Simulation summary

AsAuCs<sub>2</sub> in Cmcm, #63
functional: MS2
remark: doubtful: the result may owe much to the strain of another method's geometry
calculated energy gap: 1.08 eV

stannite CdCu<sub>2</sub>SiTe<sub>4</sub> in I-42m, #121, (110) biaxial strain, ε = +2.4%
functional: PET-OMat-S (machine-learned potential)
mean atomic volume: 29.5 Å³/atom

A-type O<sub>3</sub>Pu<sub>2</sub>, +3.6% axial strain along [11-20] at fixed cross-section
functional: r²SCAN
maximum site-projected spin moment: 4.365 Bohr magnetons
energy relative to the unstrained structure: 13.62 meV atom⁻¹
uniaxial tensile stress (negative in compression): 7.918 GPa
measured: unstrained O3Pu2 (β, hexagonal La2O3 type, P-3m1): ordered moment = 0.85 μB (for Pu)

Cl<sub>3</sub>Cs in R-3m, #166
functional: vdW-DF-cx
remark: doubtful: it relaxed to a cell whose proportions differ from the given one's by over 8%
ΔE<sub>f</sub>: -1.33 eV per atom

ClHMg in P6<sub>3</sub>/mmc, #194
functional: GLLB-SC
orientationally averaged effective hole mass (harmonic average): 1.112 m0

HfN<sub>2</sub>W<sub>3</sub> in P4mm, #99
functional: r²SCAN
electronic DOS in a window of about ±0.2 eV centered on the Fermi energy: 0.301 states/eV per atom
Voigt–Reuss–Hill shear modulus: 171.5 GPa
Young's modulus (Voigt–Reuss–Hill average): 436.1 GPa
C<sub>11</sub>: 544.1 GPa
C<sub>12</sub>: 233.5 GPa
C<sub>13</sub>: 189.8 GPa

Co<sub>2</sub>Si<sub>6</sub>Ti in P-3m1, #164, (11-20) biaxial strain, ε = -1%
functional: r²SCAN
mean atomic volume: 13.7 Å³/atom

ordered Ti<sub>0.25</sub>Zr<sub>0.75</sub>SSe in P3m1, #156, +0.5% axial strain in the [1-100] direction
functional: r²SCAN+D3(BJ)
energy relative to the unstrained structure: 0.196 meV atom⁻¹
uniaxial tensile stress (negative in compression): 0.616 GPa

AgFe<sub>2</sub>SbTe<sub>4</sub> in Aem2, #39, (001) biaxial strain, ε = +1.2%
functional: GGA-PBEsol
length of lattice vector a: 8.809 Å
b: 8.885 Å
lattice parameter c: 11.92 Å
ρ: 6.066 g/cm³
mean NN distance: 2.580 Å
shortest Fe nearest-neighbour distance: 2.504 Å

ordered Al<sub>0.25</sub>Ga<sub>0.75</sub>SCl in Cm, #8
functional: rVV10
bulk elastic modulus: 24 GPa

C6Cl4BrNO in P21
functional: LDA
mean atomic volume: 14.9 Å³/atom

Be8CoIrAl2 in P-4m2, at 1.5 GPa
functional: HSE
threshold energy for strong absorption (10 per micrometer): 1.445 eV
reflectance at 589 nm: 43.97 %
real part of the complex refractive index at 589 nm: 4.593
589 nm extinction coefficient: 1.227
real part of the complex refractive index at 193 nm: 2.366
193 nm extinction coefficient: 2.526

GeO<sub>8</sub>Pb<sub>3</sub> in P2, #3
functional: r²SCAN
length of lattice vector a: 4.859 Å
b: 5.847 Å
lattice parameter c: 5.311 Å
ρ: 9.058 g/cm³
mean NN distance: 2.000 Å
lattice angle β of the conventional cell: 92.63 degrees

1T-HfSe<sub>2</sub>
functional: HSE06+D3(BJ)
calculated lowest direct bandgap: 2.025 eV
energy relative to the Pnma phase: -159.3 meV atom⁻¹
measured: smallest direct gap = 2.02 eV (1T, reflectivity)

A-Gd<sub>2</sub>O<sub>3</sub>, (10-10) biaxial strain, ε = +0.5%
functional: MACE-MPA-0 (machine-learned potential)
mean atomic volume: 14.5 Å³/atom
measured: unstrained Gd2O3 (Ia-3): volume = 15.70 Å³/atom (diffraction)

FeLa<sub>2</sub>MgO<sub>6</sub> in C2/m, #12, at 2 GPa
functional: r²SCAN
total magnetic moment per atom: 0.20 μB per atom